orthorhombic CoPuC<sub>2</sub> (No. 38); r2SCAN meta-GGA; bulk modulus K: 167 GPa
orthorhombic ZnPtNb (No. 71); r2SCAN meta-GGA; reflectance (λ = 450 nm): 57 %; reflectance (λ = 550 nm): 60 %; reflectance (λ = 633 nm): 63 %; reflectance (λ = 650 nm): 64 %
monoclinic C<sub>8</sub>H<sub>12</sub>CdN<sub>10</sub>O<sub>2</sub> (No. 9); r2SCAN+rVV10 shifted to the HSE06 gap; refractive index in the long-wavelength limit: 1.67; optical dielectric constant: 2.78; refractive index at a wavelength of 589 nm: 1.69; Δn(λ → ∞): 0.211; birefringence at 589 nm: 0.230; ν<sub>d</sub>: 39
Li2EuGeO2S2 (C2); r2SCAN meta-GGA; density-of-states mass of conduction electrons: 0.63 m_e; effective density of states at the conduction band edge at 300 K: 1.2e+19 per cm³; ΔE to next CB (same spin): 0.61 eV; energy offset to the CBM of the other spin channel: 0.21 eV; hole density-of-states effective mass: 36 m_e; effective density of states in the valence band at 300 K: 5.5e+21 per cm³
monoclinic FeCdKCl<sub>5</sub> (No. 15); r2SCAN+U+rVV10; minimum Fe–Cl interatomic distance: 2.31 angstrom; minimum Cd–Cl interatomic distance: 2.51 angstrom; minimum K–Cl interatomic distance: 3.08 angstrom
CoGaTeO6 (C2/c); r2SCAN+U; occupation n_3d per Co atom: 6.7; mean energy of the filled cobalt 3d states measured from the valence band edge: -4.84 eV; occupation n_4s per Ga atom: 0.5; mean energy of the filled gallium 4s states measured from the valence band edge: -5.94 eV; occupation n_4p per Ga atom: 0.7; mean energy of the filled gallium 4p states measured from the valence band edge: -3.92 eV
triclinic LaNpO<sub>6</sub>H<sub>2</sub> (No. 2); r2SCAN meta-GGA; ⟨q<sub>Bader</sub>⟩(La): 2.30 e; ⟨q<sub>Bader</sub>⟩(Np): 2.97 e; ⟨q<sub>Bader</sub>⟩(O): -1.08 e; ⟨q<sub>Bader</sub>⟩(H): 0.60 e
monoclinic C<sub>2</sub>H<sub>6</sub>O<sub>6</sub>Zn (No. 14); r2SCAN+rVV10; 44 component of the elastic stiffness tensor in Voigt notation: 16.8 GPa; 55 component of the elastic stiffness tensor in Voigt notation: 15.5 GPa; 66 component of the elastic stiffness tensor in Voigt notation: 17.1 GPa; 15 component of the elastic stiffness tensor in Voigt notation: -7.7 GPa; 25 component of the elastic stiffness tensor in Voigt notation: -2.8 GPa; 35 component of the elastic stiffness tensor in Voigt notation: -0.7 GPa
orthorhombic silicon monophosphide; r2SCAN+rVV10 shifted to the HSE06 gap; calculated E<sub>onset</sub> − E<sub>g</sub>: 0.72 eV; direct absorption edge (α = 10 μm⁻¹): 3.13 eV; α<sub>direct</sub> at λ = 589 nm: 0.16 per μm; η<sub>max</sub> of an ideal 0.5 μm thick solar cell (direct transitions only): 11.5 %
cubic Fe<sub>6</sub>MgLa<sub>12</sub> (No. 204); r2SCAN meta-GGA; partial DOS of La 5d states at E<sub>F</sub> per eV and La atom: 0.87; partial DOS of La 4f states at E<sub>F</sub> per eV and La atom: 0.094; partial DOS of Fe 3d states at E<sub>F</sub> per eV and Fe atom: 0.61
trigonal U<sub>2</sub>N<sub>2</sub>S (No. 164); r2SCAN meta-GGA; unscreened Drude plasma energy: 1.02 eV; unscreened plasma energy (minimum over polarisation directions): 0.25 eV; first (lowest) plasmon energy: 13.85 eV; solar energy absorption of an opaque layer: 67 %; daylight transmission at 10 nm thickness: 60 %; spectral width of the hyperbolic regime: 0.00 eV
monoclinic K<sub>6</sub>H<sub>3</sub>ClF<sub>2</sub> (No. 12); r2SCAN meta-GGA; r2SCAN band gap without spin-orbit coupling: 3.99 eV
orthorhombic In<sub>2</sub>Co<sub>2</sub>La<sub>7</sub> (No. 65); r2SCAN meta-GGA; electric field gradient (EFG) V<sub>zz</sub> at cobalt nuclei: -6.80 ×10²¹ V/m²; asymmetry parameter of the electric field gradient at Co: 0.82; magnitude of the Co quadrupole coupling constant: 69.1 MHz; maximum cobalt nuclear quadrupole resonance (NQR) frequency: 13.8 MHz; electric field gradient (EFG) V<sub>zz</sub> at indium nuclei: 6.09 ×10²¹ V/m²; asymmetry parameter of the electric field gradient at In: 0.28
hexagonal bismuth telluride bromide (No. 186); r2SCAN+rVV10; CBM effective mass: 0.24 m_e; vs expt.: BiTeBr (P3m1): electron mass = 0.16 m_e (in the basal plane, Shubnikov-de Haas oscillations)
tetragonal PdCo<sub>2</sub>Nb<sub>2</sub> (No. 127); r2SCAN meta-GGA; σ<sub>abs</sub>/V for a small spherical nanoparticle in water at λ = 400–700 nm: 8.1 μm²/μm³; σ<sub>abs</sub>/V for a small spherical nanoparticle in water at λ = 700–1350 nm: 3.7 μm²/μm³
monoclinic Ge<sub>2</sub>SiS<sub>4</sub> (No. 14); r2SCAN+rVV10; density-of-states mass of conduction electrons: 2.2 m_e; effective density of states at the conduction band edge at 300 K: 8e+19 per cm³; gap to the next-higher conduction band: 0.00 eV; effective mass of a hole (m*<sub>h</sub>): 2.0 m_e; hole density-of-states effective mass: 4.1 m_e; effective density of states in the valence band at 300 K: 2.1e+20 per cm³